Simulation summary

AlH–N(CH3)2 bond cleavage in adsorbed AlH(N(CH3)2), leaving AlH* and N(CH3)2*, on the Al/Co-terminated (110) surface of CoAl was studied in rev-vdW-DF2 (remark: this method puts whole depositions too far uphill), where its reaction energy with each species adsorbed separately equals 0.76 eV.

Within harmonic transition-state theory on rev-vdW-DF2, AlHF2(a) → AlF2(a) + H(a) on the Al-terminated (100) face of RuAl (remark: this method missed its lab check on barriers) is found to have a log10 kf(200 °C) in s⁻¹ of 1.8, a log10 kf(300 °C) in s⁻¹ of 3.8, a log10 kf(400 °C) in s⁻¹ of 5.2, a 300 °C reverse rate constant per site at unit coverages, log10(k/s⁻¹) of 8.9 and a log10 of the reactive sticking coefficient at 300 °C of 0.0.

Within rev-vdW-DF2, conversion of the ring species cyclo[C(CHCH)CCHCHCH]* to cyclo[C(CCH)CCHCHCH]* with release of H* onto Ir(211) (remark: not checked against measurements) is found to have a reaction energy with each species adsorbed separately of -0.34 eV.

the reaction Ti(CH3)Cp2* → Ti(CH3)(Cp)* + (Cp)* on Al-terminated Al3Ti(110) was studied in optB88-vdW//rev-vdW-DF2 (remark: this method puts whole depositions too far uphill), where its reaction energy with each species adsorbed separately equals -0.05 eV.

Mg on Al's site next to interstitial H in α-Al2O3 [R-3c] (charge -1, spin 1/2, about C3 symmetry, nucleus: Al with 6 O at 1.88 to 1.97 Å and 1 H at 1.91 Å, 1.91 Å from the atom with the most spin) was studied in hybrid DFT (HSE06) (remark: this charge is never the stable one), where its e²qQ/h of ²⁷Al equals 0.91 MHz, its EFG asymmetry parameter η equals 0.00, its net unpaired spin inside the atomic Voronoi polyhedron equals 0.004 electrons, its PAW-sphere s spin population of the atom equals -0.003 electrons and its integrated d spin density inside the atomic PAW sphere equals 0.006 electrons.

Within DFT-PBEsol, wurtzite GaN doped with 12.5% Sc on the cation sites (fully relaxed, single Ga42Sc6N48 SQS, single domain) (remark: not checked against measurements) is found to have a piezoelectric coefficient e33 of 1.04 C/m², a piezoelectric coefficient e31 of -0.47 C/m², a piezoelectric coefficient e15 of -0.28 C/m² and an e31,f of -0.82 C/m².

the gas-phase ion-pair formation e⁻ + GeMe(OMe) → GeMe⁺ + OCH3⁻ + e⁻ was studied in ωB97M-V//ωB97X-D3(BJ) (remark: not checked against measurements), where its thermodynamic threshold (T = 0 K) equals 9.25 eV.

Within r2SCAN+rVV10, the HCOOH/β-Si3N4(0001) adsorption system with site densities of 6.0 per nm² for NH2 and 6.0 per nm² for NH (0.67 intact molecules per nm²) (remark: not checked against measurements) is found to have an E_ads (negative for stable adsorption) of -0.76 eV.

lone tungsten atom on a free-standing one-layer 1H-NbS2 membrane with one vacant S column (two S atoms missing) (adsorption geometry, 46-atom sheet under periodic boundary conditions) was studied in rev-vdW-DF2, where its electron work function at the surface on the atom's side equals 5.84 eV.

Within RPBE, Si on Zr's site in rock-salt ZrN [Fm-3m] (remark: not checked against measurements) is found to have a defect relaxation volume of -5.7 Å³, a formation energy sensitivity to equibiaxial tensile strain in the (001) plane, ∂E_form/∂ε of 132 meV/% and a strain derivative of the defect formation energy under uniaxial tension along [100] of 54 meV/%.

*CH3C → *CH3 + *C on β-Mo2N(001) (Mo/N-terminated) was studied in optB88-vdW//rev-vdW-DF2 (remark: the same calculation in rev-vdW-DF2 missed its lab check), where its activation energy (Ea) relative to the adsorbed reactant state equals 0.79 eV.

Within r2SCAN+rVV10, Zn and Ti co-doped wurtzite AlN (25% and 25% of cation sites, respectively) (no applied stress, one SQS realization with cell contents Al24Zn12Ti12N48) (remark: this method missed its lab check) is found to have a square of the thickness-mode electromechanical coupling factor kt of 7.5 %.

A gain peak (mostly the C-H stretch of CH2 bonded to C and N; the higher in wavenumber of 2 such) in the infrared difference spectrum (after less before, reacting groups only, field normal to the surface, 20 cm-1 line width) of the step Si-H* + Hf(NEtMe)4 → Si-Hf(NEtMe)3* + HNEtMe on H–Si(111) (one Si–H bond per surface Si) (cell area 1.2 nm²) was studied in r2SCAN+rVV10 (remark: not checked against measurements; this method's intensities are noisy on Si and Ge, and weak ones by twofold or more; the product may have lower forms), where its ΔIIR gained per cell (equal-height single line) equals 3.7 km/mol.

CrB-type niobium monoboride [#63] was studied in DFT-PBEsol, where its lattice parameter along the a axis equals 3.2772 Å, its b lattice parameter equals 8.6899 Å and its unit-cell parameter c equals 3.1523 Å. When it is measured, a = 3.296, b = 8.722, c = 3.165 Å (polycrystal, 295 K, powder X-ray diffraction, on the paper's own axes).

Within HSE06 on r2SCAN geometries, heavily doped GaAs (F-43m) with 3.12% substitution of Ga by Mg ([Mg] = 6.9×10²⁰ cm⁻³) (non-SOC calculation, ordered array of neutral impurities, host at its undoped r2SCAN lattice constants) (remark: not checked against measurements) is found to have a Fermi level depth below the valence band maximum (undoped host, rigid-band approximation, same hole concentration) of 0.228 eV and a DOS(EF) of the pristine host under equivalent rigid-band hole doping of 4.7e+21 per eV per cm³.

Within r2SCAN + T-matrix and Boltzmann transport, Mg on Be's site in wurtzite BeO [P63mc] (neutral, 1e20 defects/cm³) (remark: this method missed its lab check) is found to have a ⟨τph-def⁻¹⟩ at 3 THz (IFC perturbation only) of 0.62 ns⁻¹, a ⟨τph-def⁻¹⟩ at 4 THz (IFC perturbation only) of 2.4 ns⁻¹, a ⟨τph-def⁻¹⟩ at 6 THz (IFC perturbation only) of 22 ns⁻¹, a ⟨τph-def⁻¹⟩ at 8 THz (IFC perturbation only) of 120 ns⁻¹, a ⟨τph-def⁻¹⟩ at 12 THz (IFC perturbation only) of 65 ns⁻¹ and a ⟨τph-def⁻¹⟩ at 16 THz (IFC perturbation only) of 38 ns⁻¹.

Within PBE0-D3(BJ)/SMD//B3LYP-D4, the aqueous oxidation of the Si-Si bond of SiF-Si across the dimer of a nine-atom cage cut from Si(100) and capped with H (a cluster model of silicon) by peracetic acid (3 extra explicit H2O, [etchant] = 1 M, multistep oxidation pathway) (remark: this method missed its lab check) is found to have a ΔGRC relative to isolated reactants (T = 25 °C) of 24.1 kJ/mol, a ΔG‡(TS1) vs. separated reactants (Si–O formation + H transfer, 25 °C) of 66.6 kJ/mol, a Gibbs free energy of the intermediate (adduct) relative to the separated reactants at 25 °C of 65.5 kJ/mol, a ΔG(TS2) vs. separated reactants (Si–O forming, Si–Si and O–O breaking, 2 H transfers, 25 °C) of 65.3 kJ/mol and a product-complex free energy at 25 °C, referenced to the free reactants of -466.5 kJ/mol.

Within transition-state theory on r2SCAN+rVV10, the reaction Si-O + H2O → Si-OH + H-O of one molecule with one Si-O bond in amorphous Hf2Si2O5N2 (at one 1.59 Å bond picked as typical, with the attacked Si bonded to 4 O, and the leaving O to 1 Si and 1 Hf at an angle of 129° to the bond) (remark: not checked against measurements; a learned potential made the glass; other bonds change too; the search is unsure in glasses with a metal; the attacked bond doesn't fully break; no tunnelling or back reaction) is found to have a log10(r/s⁻¹) for the per-bond rate r at 400 °C and an equilibrium gas pressure of 1 bar of -10.5 and a log10(r/s⁻¹) for the per-bond rate r at 900 °C and an equilibrium gas pressure of 1 bar of -4.1.

One impact of a neutral 25 eV Ar atom on rearranged form of amorphous SiO2 with F (incident along the normal, on a line that passes 0.81 Å from F at the top and 1.47 Å from Si 1.3 Å below the top, slab at 0 K, at the moment of the greatest force on the projectile) was studied in r2SCAN molecular dynamics (remark: the total energy wasn't well conserved; one trajectory, not a mean; a learned potential made the glass), where its E_kin of the projectile equals 13.17 eV.

Within optB88-vdW//r2SCAN+rVV10, the reaction MoO2Cl2 → MoOCl2* + O* at a full inhibitor layer of CF3COOH (bound by CF3COOH → C2OF3* + O* + ½ H2; 3.9 per nm²) on Mo(110) (clean surface) (1.54 nm² supercell) (remark: not checked against measurements) is found to have a reaction energy with the products still adsorbed, referenced to the separated reactants of -1.38 eV.

gaseous PtH2Cl2(CO) was studied in ωB97X-D3(BJ) (remark: a species has a lower, rearranged form), where its μ equals 2.16 D.

RuO4 adsorbed on TiN(111) with θ(O) = 1 at the next N sites and θ(H) = 1/3 on top of the O (0.93 nm² supercell, gas pressure 10 Pa) was studied in transition-state theory on r2SCAN+rVV10 (remark: not checked against measurements; includes a rearrangement of the surface), where its log10(θ) at adsorption-desorption equilibrium for the intact molecule, 250 °C, reactions ignored equals 0.0.

An In atom (neighbours O at 2.12, 2.12, 2.14 and 2.27 Å; H at 1.78 and 2.34 Å; nearest metal Ga at 3.07 Å; 1.78 Å from the defect) at an O vacancy holding two H (charge 0; as two H on metals; the missing O was bonded to 2 In and 1 Ga; nearest metals Ga at 1.9 Å, In at 2.1 Å, In at 2.2 Å, Ga at 3.6 Å and In at 3.7 Å) in non-crystalline In-Ga oxide of metal composition In:Ga = 1:1 was studied in LAK ΔSCF on r2SCAN geometries (remark: not checked against measurements; a learned potential made the glass), where its indium 3d core-level binding energy minus its mean value in the film without defects equals -0.14 eV.

Within HSE06 (partly with r2SCAN force constants) + T-matrix and Boltzmann transport, copper in an interstitial position (Cu_i) in diamond (carbon) (N_defect = 1e20 cm^-3, charge state +1, free-carrier scattering omitted) (remark: the same calculation in r2SCAN missed its lab check on dopants that give free carriers; from a small supercell, whose images affect the defect strongly) is found to have an average phonon-defect scattering rate at 4 THz of 120 ns⁻¹, an average phonon-defect scattering rate at 6 THz of 35 ns⁻¹, an average phonon-defect scattering rate at 8 THz of 42 ns⁻¹, an average phonon-defect scattering rate at 12 THz of 130 ns⁻¹, an average phonon-defect scattering rate at 16 THz of 280 ns⁻¹ and an average phonon-defect scattering rate at 24 THz of 200 ns⁻¹.

Within r2SCAN on an unrelaxed geometry taken from a crystal, gaseous Co3(CO)9Se (from the crystal with space group P-1, 2 formula units per primitive cell) is found to have an energy of the S = 3/2 state relative to the S = 1/2 state of 138 kJ/mol, an energy of the S = 5/2 state relative to the S = 1/2 state of 269 kJ/mol, an energy of the S = 7/2 state relative to the S = 1/2 state of 537 kJ/mol, an energy of the S = 9/2 state relative to the S = 1/2 state of 908 kJ/mol, an energy of the S = 11/2 state relative to the S = 1/2 state of 1279 kJ/mol and an energy of the S = 13/2 state relative to the S = 1/2 state of 1649 kJ/mol.

Within DFT (r2SCAN), copper [#225] (under equibiaxial tensile strain in the (110) plane, relaxed along the normal) (remark: past the first instability in r2SCAN) is found to have an in-plane normal stress σ_[001] at σ_max (+ for tension) of 25.1 GPa, a normal stress σ acting in the plane at 90° to [001], at the highest point of the stress-strain curve (σ > 0 in tension) of 24.4 GPa, a minimum Cu–Cu distance at maximum stress among atoms that are neighbors in the unstrained crystal of 2.35 Å and a length of the longest original Cu–Cu bond at the stress maximum of 3.08 Å.

Within B3LYP-D4/C-PCM, the aqueous cleavage of the Si-O bond of Si(CH(CH3)2)(OH)2-OSiH3 (a cluster model of a low-k film or a silane's monolayer) by OH⁻ (associative attack at 1 molar etchant, with 3 more water molecules included explicitly) (remark: this method missed its lab check) is found to have a ΔG at 25 °C from the lower to the upper of the two points defining the ωB97M-V barrier of 71.7 kJ/mol.

Within DFT-PBEsol, O at the asymmetric 52.2° grain boundary (3 -4 0)/(2 -11 10) (Σ75) in CsCl-type NiAl (lowest arrangement found, 3.25 solute atoms per nm²) (remark: not checked against measurements; a lower structure may exist; may depend on the cell's size) is found to have a mean segregation energy per solute atom (segregated state minus most stable site in bulk NiAl) of -2.48 eV.

Within HSE06 on r2SCAN geometries, an O atom (bonded to 1 In, 1 Ga and 1 Zn; 2.88 Å from the defect) at an O vacancy (charge +2; the missing O was bonded to 1 Ga and 3 Zn; nearest metals Zn at 2.2 Å, Ga at 2.5 Å, Zn at 2.6 Å, Zn at 2.7 Å and Zn at 3.4 Å) in amorphous In-Ga-Zn-O (In:Ga:Zn = 1:3:6) (remark: such values missed their lab check; a learned potential made the glass) is found to have a ¹⁷O NMR quadrupolar coupling parameter C_Q of 6.03 MHz.

substitutional W at the Rh site 2.3 Å below the Al/Rh-terminated RhAl(110) surface was studied in RPBE on rescaled rev-vdW-DF2 geometries (remark: the same calculation in rev-vdW-DF2 missed its lab check on pure metals), where its substitutional energy of W at the Rh site (μ_W and μ_Rh from the pure solids) equals 3.57 eV and its energy of the impurity at this site relative to the same kind of site 4.3 Å deep (negative means more stable here) equals 0.18 eV.

Indium-site lead (Pb_In) in indium gallium zinc oxide [#160] was studied in DFT (r2SCAN), where its number of unpaired electrons in the +1 charge state equals 0.0, its number of unpaired electrons in the 0 charge state equals 1 and its number of unpaired electrons in the -1 charge state equals 0.0.

Within hybrid DFT (HSE06), an O vacancy near the interface of HfO2/SiO2 on Si(001) (0.1 Å into the amorphous HfO2 from interface 2, the first interface of SiO2 with HfO2, at a site bonded to 2 Hf + 1 Si) (remark: one site in one model; one charge is only metastable; the glass itself may hold the carrier; a nearby site is lower; a lower state of another sort isn't counted; not converged with the cell's size; this method missed its lab check; includes rebonding) is found to have a vertical transition level relative to the Si valence band maximum, q = -1 → 0 of 0.35 eV, a reorganization energy in the final charge state, q = -1 → 0 of 1.14 eV and a total mass-weighted displacement, 0/-1 of 4.6 amu^½ Å.